First-principles data

[sX-LDA] zirconium diselenide (R3̄m): calculated E_gap = 0.64 eV; vs lab value: ZrSe2 (P-3m1): band gap = 1.18 eV
[r2SCAN meta-GGA] FeCo₄Mn (P6/mmm), -2.4% uniaxial deformation along [0001] (remark: doubtful): volume per atom = 11.4 Å^3/atom
[PET-OMAD-S+D3(BJ) (machine-learned potential)] YZnPS (R3̄m): Voigt–Reuss–Hill shear modulus = 30.14 GPa, modulus of elasticity (Hill average) = 77.18 GPa, elastic stiffness coefficient c11 = 132.7 GPa, elastic stiffness coefficient c12 = 50.95 GPa, elastic stiffness coefficient c13 = 35.18 GPa, elastic stiffness coefficient c33 = 62.70 GPa
[r2SCAN meta-GGA] Mg2Pd (I4/mmm): volume per atom = 17.7 Å^3/atom
[rVV10] HfSn₄Se₁₀ (P3̄m1) (remark: doubtful: the gap is so narrow that the bands may be inverted): electron effective mass m* = 0.37 m_0
[r2SCAN meta-GGA] SrCa₃Hg₂Ge₂ (P4̄m2): ω_max(Γ) of the simulation cell = 198.3 cm-1, excess enthalpy over a mechanical mixture of Fm3̄m Sr₂HgGe and Fm3̄m Ca₂HgGe = 7.228 meV atom⁻¹
[BEEF-vdW] SbRh₃ (Pm3̄m) (remark: without LO-TO splitting): maximum zone-center phonon frequency (no LO-TO splitting) = 219 cm-1
[PBEsol+DMFT] MgMn₂Se₂Te (Imm2), at the lattice parameters of MgZn₂Se₂Te: largest lasting magnetic moment of any d shell in the paramagnetic regime = 4.797 Bohr magnetons, largest instantaneous d-shell magnetic moment = 4.818 Bohr magnetons
[DFT-LDA] MgCdZn4Se2Te4 (C222), +2.4% shear strain between [100] and [010]: strain energy per atom = 1.296 meV atom⁻¹, shear stress = 0.631 GPa
[r2SCAN meta-GGA] ScZn3 (P63/mmc): room-temperature resistivity = 22.0 μΩ·cm
[HSE06 hybrid DFT] SrAu2Al3 (P6/mmm): heat of formation = -0.55 eV per atom
[RPA@r2SCAN] Ba₂OsH₆ (Fm3̄m): heat of formation = -0.57 eV per atom
[DFT (PBEsol)] CuTlTe₂ (I4̄2d), -0.5% biaxial strain parallel to (001): volume per atom = 30.5 Å^3/atom
[PET-OMAD-S (machine-learned potential)] α-beryllium oxide: Voigt–Reuss–Hill shear modulus = 143.3 GPa, modulus of elasticity (Hill average) = 350.1 GPa, elastic stiffness coefficient c11 = 413.9 GPa, elastic stiffness coefficient c12 = 125.4 GPa, elastic stiffness coefficient c13 = 82.30 GPa, elastic stiffness coefficient c33 = 476.7 GPa; vs lab value: shear modulus = 165 GPa (293 K, polycrystal average from single-crystal data), Young's modulus = 310 GPa (ceramic, 98% BeO), C11 = 460.6 GPa (wurtzite, single crystal, 298 K, adiabatic), C12 = 126.5 GPa (single crystal, 300 K), C13 = 88.5 GPa (wurtzite, 298 K, ultrasonic), C33 = 494 GPa (bromellite, 298 K)
[G0W0+BSE] Ga₂AlN₃ (I4̄m2), at a pressure of 10 GPa: BSE refractive index at 589 nm = 2.231
[TM] PtTeSe (P3m1): near-Fermi-level density of states (DOS, window half-width ≈ 0.4 eV) = 0.332 states/eV per atom
[HSE06 hybrid DFT] MnGa4 (Im-3m), +2% biaxial strain in the (111) plane: volume per atom = 18.8 Å^3/atom
[DFT (PBEsol)] Ti6InSi (P-6m2): volume per atom = 16.3 Å^3/atom
[vdW-DF3-opt2] BaSrLa₂Au₈ (Immm): volume per atom = 25.3 Å^3/atom
[HSE06 hybrid DFT] V3Au2 (I4/mmm): heat of formation = -0.09 eV per atom
[PET-OMat-S (machine-learned potential)] Cu2InSnSb2 (R3m) (remark: doubtful: it relaxed to a cell whose proportions differ from the given one's by over 8%): Voigt–Reuss–Hill shear modulus = 10.77 GPa, modulus of elasticity (Hill average) = 30.61 GPa, elastic stiffness coefficient c11 = 81.00 GPa, elastic stiffness coefficient c12 = 55.42 GPa, elastic stiffness coefficient c13 = 60.95 GPa, elastic stiffness coefficient c33 = 67.00 GPa
[r2SCAN+SOC] Ir₂CdGa (P4/mmm): calculated E_gap = 0.00 eV
[PET-OMAD-S (machine-learned potential)] IrCuZnSn (I4̄m2): lowest ω_opt(Γ) (< 0 if imaginary) = 99.24 cm-1
[HSE06 hybrid DFT] InBSb2 (P-4m2): near-Fermi-level density of states (DOS, window half-width ≈ 0.2 eV) = 0.032 states/eV per atom